1. Sr2AlBiO6 in Fm-3m, No. 225, at 6 GPa: r2SCAN+D3(BJ) calculated band gap 1.3 eV
2. SiO2 in P6322: WC calculated band gap 5.6 eV; vs expt.: SiO2 (phase not stated): band gap 9.0 eV (indirect)
3. Mg2GeSiN4 in Pc, No. 7, -0.75% uniaxial strain along [010]: DFT (PBE) atomic volume 11 Å³ per atom
4. Ba3Mg2CdB3O9F3 in R3: HSE06@PBE calculated direct band gap 5.286 eV
5. LiMgNdHg in F-43m, No. 216: MS2 (remark: not the ground state) density of electronic states g(E) within roughly 0.2 eV on either side of the Fermi level 2.085 states/eV per atom, Fermi velocity averaged over the Fermi surface 1.303 10⁵ m/s, degree of spin polarisation around EF 46.67 %, highest spin moment of any atom 3.152 μ_B
6. 6H-cadmium(II) iodide in P3m1, No. 156: PBE+D3(BJ) calculated direct band gap 2.425 eV; vs expt.: CdI2 (P63mc): smallest direct gap 3.8 eV (at an unstated temperature, by optical reflectivity, on a single crystal)
7. YSn3 in Fm-3m, No. 225: PW91 atomic volume 28 Å³ per atom
8. Co3NiSi8 in C2/m, No. 12, +1% uniaxial strain along [010]: DFT (PBEsol) atomic volume 13 Å³ per atom
9. cubic perovskite strontium stannate, at 8 GPa: DFT-LDA (remark: doubtful) direction-averaged hole mass mh (harmonic mean) 0.960 mₑ
10. Ga6AlAs6Sb in Cm, No. 8, -1.6% biaxial strain in the (001) plane: DFT (PBE) calculated direct band gap 0.469 eV
11. TaNbV2O10 in Pm, -2% uniaxial strain along [010]: DFT (PBE) atomic volume 13 Å³ per atom
12. SnSeTe, sheet, +3.6% biaxial strain in its plane: DFT (r2SCAN) (remark: doubtful) strain energy per atom 23.41 meV atom⁻¹
13. cubic SrTiO3 in Pm-3m, +1.5% shear strain between [110] and [001]: DFT (PBEsol) (remark: without LO-TO splitting) highest-frequency Γ mode without LO–TO splitting 540 1/cm; vs expt.: unstrained SrTiO3 (cubic perovskite, Pm-3m): highest zone-centre phonon 546 cm⁻¹ (earlier experimental reports)
14. Pt2AgZn in Pmmm, No. 47, +2% biaxial strain in the (100) plane: optB88-vdW density of electronic states g(E) within roughly 0.2 eV on either side of the Fermi level 0.360 states/eV per atom, Fermi velocity averaged over the Fermi surface 7.607 10⁵ m/s, average of the two in-plane principal stresses (tension taken as positive) 3.996 GPa
15. Ru3Ir2Co in C2/m, No. 12: PET-OMat-S (machine-learned potential) frequency of the lowest Γ-point optical mode (negative values denote imaginary frequencies) 105.1 1/cm
16. VSSe in P-6m2, No. 187, on the lattice of MoSSe: PBE+D3(BJ) magnetic moment per atom 0.3 μB per atom